DFT results

GGA-PBE gives a (111)-oriented face-centered cubic elemental silver surface (thickness t = 9.4 Å) an average DOS within approximately ±0.2 eV of the Fermi level of 0.288 states/eV per atom.
PBE+D3(BJ) gives a (100)-oriented PbCdSe2 surface (#31) (thickness t = 8.1 Å) an electron affinity χ of 3.9 eV.
WC gives a (110)-oriented Ti2AuCu surface (#99) (thickness t = 4.5 Å) (remark: doubtful: it includes the strain energy of another functional's geometry) a surface energy γ of 2.0 J/m2.
LDA predicts that a (11-20)-oriented MgZnO2 surface (#160) (thickness t = 6.4 Å) has a theoretical direct band gap of 1.947 eV. In the lab, MgZnO2 (alloy, P63mc) shows a band gap of 4.5 eV (film).
r²SCAN gives a neutral fluorine interstitial in AlGaB4N6 (#6) (supercell of 24 atoms) a maximum atomic displacement in the host lattice of 0.154 Å.
GGA-PBE predicts that a (10-10)-oriented NiAs-type chromium antimonide surface (#194) (thickness t = 3.5 Å) has a workfunction of 4.8 eV.
PET-OMAD-S (machine-learned potential) predicts that SnPbSi2Ge4 (#82) has a bulk modulus K of 59 GPa.
GGA-PBEsol gives a neutral native cesium interstitial in Cs2HgGeCl6 (#38) (supercell of 30 atoms) a maximum atomic displacement in the host lattice of 1.052 Å.
revPBE predicts that ε-dititanium nitride has an average DOS within approximately ±0.2 eV of the Fermi level of 0.510 states/eV per atom.
GGA-PBEsol predicts that a niobium-on-rhenium substitution in WReO6 (#123) (1 out of 4) has a unit-cell edge length a of 3.803 Å, a cell parameter along the c axis of 7.610 Å, an average of the 6 shortest interatomic distances from the doping site of 1.951 Å and a relative change in volume per atom of 1.274 %.
GGA-PBE gives the (10-10) surface of CoNi2Si6 (P-3m1) (6.6 Å film) (remark: doubtful) an average DOS within approximately ±0.2 eV of the Fermi level of 0.529 states/eV per atom.
GGA-PBEsol gives a (11-20)-oriented Cd5S2SeTe2 surface (#160) (thickness t = 8.7 Å) a mean nearest-neighbour distance of 2.593 Å, a height difference between the highest and lowest nuclei in the film of 7.655 Å and a minimum atomic pair distance r_min of 2.463 Å.